DFT results

formula & space group & system & experimental value & functional & remark & result \\
\hline
SnPbSTe & Pmmn & +2.4% uniaxial strain along [001] & - & PET-OMat-S (machine-learned potential) & - & average volume per atom 30 Å³/atom \\
K3NaCr2O8 & P-3m1 & at 3 GPa & - & r2SCAN meta-GGA & - & relative volume variation -6.905 % \\
ZnHgFeCr & P4mm & - & - & SevenNet-0 (machine-learned potential) & not the ground state & elastic stiffness constant C$_{44}$ 47.87 GPa; Poisson's ratio from the Hill-averaged bulk and shear moduli 0.377 \\
WS$_{2}$ & - & freestanding sheet & - & DFT (PBE) & without LO-TO splitting & highest phonon wavenumber at q = 0 (without LO–TO splitting) 428 cm^-1 \\
Ta$_{2}$AlScO$_{8}$ & Imm2 & - & - & LAK & doubtful: it includes the strain energy of another functional's geometry & ΔE$_{f}$ -3.4 eV/atom \\
4H-ZnS & - & - & ZnS (phase not stated): formation enthalpy -202.9 kJ/mol, or -1.0516 eV/atom (298.16 K) & DFT (PBEsol) & - & ΔE$_{f}$ -0.8 eV/atom \\
Pt$_{5}$La & P6/mmm & - & - & rev-vdW-DF2 & doubtful: it includes the strain energy of another functional's geometry & ΔE$_{f}$ -0.7 eV/atom \\
GeCS$_{4}$ & I$\bar{4}$ & on the lattice of GeSiS4 & - & PBE0@PBE & - & theoretical E$_{gap}$ 3.7 eV \\
LiCuSi2 & Cmcm & - & - & DFT-LDA & - & average volume per atom 15 Å³/atom \\
HgO & F-43m & - & HgO (Pnma): band gap 2.2 eV (at an unstated temperature) & revPBE & - & theoretical E$_{gap}$ 0.0 eV \\
SiC & P6$_{3}$/mmc & -1% uniaxial strain along [11-20] & unstrained SiC (3-layer polytype, F-43m): highest zone-centre phonon 795 cm⁻¹ (Raman) & DFT (PBE) & without LO-TO splitting & highest phonon wavenumber at q = 0 (without LO–TO splitting) 759 cm^-1 \\
GaB$_{5}$N$_{4}$Sb$_{2}$ & Amm2 & - & - & PBE+D3(BJ) & - & average volume per atom 13 Å³/atom \\